When Sr2Cu(PO4)2 (C2/m) (at 300 K) is calculated with r2SCAN, the phonon thermal conductivity is 3.0 W/(m·K), the lattice thermal conductivity κl in the absence of isotopic disorder is 3.0 W/(m·K), the κL at 100 nm grain size is 2.4 W/(m·K), the lattice contribution to the thermal diffusivity is 1.5 mm²/s, the ρc_v is 2.02 MJ/(m³ K) and the heat-capacity-weighted anharmonic phonon linewidth as a percentage of frequency is 2.6. When Y₂RhSbO₇ (Imma, orthorhombic) is calculated with r2SCAN, the maximum polar-mode LO frequency ωLO is 770 cm⁻¹. We ran r²SCAN+SOC on holes in Sr₃Ca₃As₄P₂ (P-62m, hexagonal) (remark: The undoped crystal's own electrons and holes change the coefficient by 10 μV/K or more up to 10¹⁹ per cm³ at 600 K and up to 10²⁰ at 900 K, and the second set's often at heavier doping and lower temperature too. Those values, of which some even have their sign reversed, hang on the gap, and on giving electrons and holes the same relaxation time. r2SCAN usually makes a gap too narrow. HSE06 gives these bands a gap of 0.65 eV) and found that its thermopower S with 1e+18 carriers/cm³ at 300 K is 420 μV K⁻¹, its thermopower S with 1e+19 carriers/cm³ at 300 K is 230 μV K⁻¹, its thermopower S with 1e+20 carriers/cm³ at 300 K is 92 μV K⁻¹ and its thermopower S with 1e+21 carriers/cm³ at 300 K is 31 μV K⁻¹. We ran r2SCAN on Sr₄Ru₄O₁₁ (P1, triclinic) and found that its ΔHf is -1.96 eV atom⁻¹. We ran r²SCAN+U and PBEsol+U on FeSbO2F2 (C2/c) and found that its maximum polar-mode LO frequency ωLO is 689 cm⁻¹. We ran r2SCAN on C15 TiCo₂ (Fd-3m, cubic) and found that its centroid of the Ti-projected phonon DOS is 174 cm⁻¹ and its centroid of the Co-projected phonon DOS is 214 cm⁻¹. We ran HSE06+SOC on n-type carriers in Li₄TiO₄ (Cmcm, orthorhombic) (remark: The electrons are so heavy that they may hop rather than move in bands, which the calculation assumes) and found that its thermopower S with 1e+18 carriers/cm³ at 600 K is -799 μV K⁻¹, its thermopower S with 1e+19 carriers/cm³ at 600 K is -601 μV K⁻¹, its thermopower S with 1e+20 carriers/cm³ at 600 K is -402 μV K⁻¹ and its thermopower S with 1e+21 carriers/cm³ at 600 K is -204 μV K⁻¹. In experiments on PbO (P4/nmm), the refractive index is 2.665 (at 671 nm, in the basal plane). In experiments on PbO (litharge, P4/nmm), the refractive index is 2.535 (at 589 nm, along c). We ran r2SCAN on PbO (Pmn2₁, orthorhombic) and found that its refractive index na (E ∥ a) is 2.674, its refractive index for light polarized along the b axis is 2.437 and its index of refraction for c-polarized light is 2.607.